Simulation summary

formula, symmetry, system, observed, method, remark, result
Li2TaNbN2Cl2, "P-6m2, No. 187", 1 + 1 superlattice, -, PET-MAD-S 1.6 (machine-learned potential), -, Hill-averaged shear modulus G_H 39.75 GPa; Young's modulus E in the Hill approximation 102.3 GPa; C11 237.3 GPa; C12 110.7 GPa; C13 12.71 GPa; C33 94.17 GPa
NbWRe, "Cmme, No. 67", 2 + 2 superlattice, -, r2SCAN meta-GGA, -, average distance between Nb and its 8 nearest neighbours 2.773 Å
Ni2SeTe, P-6m2, -, -, GGA-PBE, -, mean atomic volume 17.1 Å³ per atom
TaTiNb2Re4, "P21/m, No. 11", 2 + 2 superlattice, -, GGA-PBE, -, N(E) within ~0.4 eV of E_F 0.578 states/eV per atom
Pd2SnPtTe4, "P-1, No. 2", 2 + 2 superlattice, -, PET-OMAD-S (machine-learned potential), -, E_form -0.26 eV/atom
Hf2SnSiO8, "P-1, No. 2", 1 + 1 superlattice, -, GGA-PBE, -, mean atomic volume 11.5 Å³ per atom
Ti2TaCrC2, P63/mmc, -, -, PET-OMat-S (machine-learned potential), -, mean atomic volume 12.5 Å³ per atom
BiAlO3, "R3m, No. 160", -, -, HSE06 hybrid DFT, -, calculated energy gap 3.84 eV
MnFeW2Si4, "Pmm2, No. 25", 1 + 1 superlattice, -, r2SCAN+rVV10, -, N(E) within ~0.4 eV of E_F 0.553 states/eV per atom; spin polarization near the Fermi level -0.06 %; highest spin moment of any atom 2.529 Bohr magnetons
RbLiSe, "P4/nmm, No. 129", -, -, GGA-PBEsol, -, mean atomic volume 25.8 Å³ per atom
MnPtSe2, "Pmma, No. 51", -, -, GGA-PBEsol, -, N(E) within ~0.4 eV of E_F 0.633 states/eV per atom; spin polarization near the Fermi level -15.49 %; highest spin moment of any atom 3.173 Bohr magnetons
Lu2Au2SnGe, P3m1, 2 + 2 superlattice, -, rev-vdW-DF2, -, mean atomic volume 21.4 Å³ per atom
Cd2AsI, -, "freestanding sheet, two layers, parallel, I over a hollow", -, DFT-LDA, -, calculated energy gap 0.00 eV
MgZnSi2N4, "P3m1, No. 156", 2 + 2 superlattice, -, HSE06@PBE, -, calculated energy gap 2.13 eV
InAlO3, -, "freestanding sheet, two layers, turned 180°, O over a deeper O", -, optB88-vdW, doubtful, WF 8.24 eV
ordered GaSe0.5S0.5, -, freestanding sheet, -, r2SCAN+rVV10, doubtful, electron affinity χ 3.57 eV
FeB (iron monoboride), "Pnma, No. 62", -, "volume 8.23 Å³/atom (300 K, diffraction)", GGA-PBEsol, -, mean atomic volume 7.7 Å³ per atom
In2Ga2P2SbAs, "P3m1, No. 156", 2 + 2 superlattice, -, GGA-PBE, -, mean atomic volume 26.9 Å³ per atom
HfTiMo2CN3, "P3m1, No. 156", 2 + 2 superlattice, -, DFT-LDA, doubtful, N(E) within ~0.4 eV of E_F 0.632 states/eV per atom
HCaOCl, "P63mc, No. 186", -, -, GGA-PBEsol, doubtful: it includes the strain energy of another functional's geometry, E_form -2.20 eV/atom
KLaHf2O6, "P4/mmm, No. 123", -, -, GGA-PBEsol, doubtful, hole effective mass m_h* harmonically averaged over directions 1.557 m_e
SnBiSbTe4, -, "freestanding sheet, two layers, turned 180°, Te over Te", -, rVV10, -, a-axis length 4.439 Å; average nearest-neighbor distance 3.132 Å; thickness d from the bottommost to the topmost atom 26.55 Å; distance between the centres of the two layers 15.18 Å
CuInI4, "P3m1, No. 156", -, -, PBE+D3(BJ), -, ρ_calc 6.021 g/cc; average nearest-neighbor distance 2.933 Å; a-axis length 4.090 Å; c-axis lattice parameter 13.06 Å; average distance between Cu and its 6 nearest neighbours 2.807 Å
Pb2CSn, "P63mc, No. 186", -, -, GGA-PBE, -, mean atomic volume 26.5 Å³ per atom